Simulation summary

- BaS3 (space group P-421m), on the lattice of BaSe3: WC calculated direct band gap 1.166 eV [expt.: BaS3 (P-421m): optical gap 2.6 eV (give or take 0.1, at room temperature, from a Tauc plot of transmittance, on a polycrystalline film)]
- Cu4MgP2 (space group P42/mnm, no. 136): PET-OMAD-S (machine-learned potential) V/N 13.3 Å³ per atom
- PbSn2ZnSeS3 (space group Cm): hybrid DFT (HSE06) calculated band gap 1.54 eV
- Nb2O5 (space group C2/m, no. 12), +3% uniaxial strain parallel to [001]: hybrid DFT (HSE06) calculated direct band gap 4.189 eV [expt.: unstrained Nb2O5 (orthorhombic, Pbam): band gap 3.5 eV]
- SnGeSe3 (space group R-3, no. 148): DFT (LDA) (remark: doubtful: it includes the strain energy of another functional's geometry) formation energy -0.15 eV atom⁻¹
- SnAgLu (space group P63mc, no. 186), cell parameters taken from ScAgSn: hybrid DFT (HSE06) calculated band gap 0.00 eV
- BeTe (space group F-43m, no. 216): DFT-PBEsol V/N 22.0 Å³ per atom
- Ge3S5Se (space group R3, no. 146): hybrid DFT (HSE06) calculated band gap 1.24 eV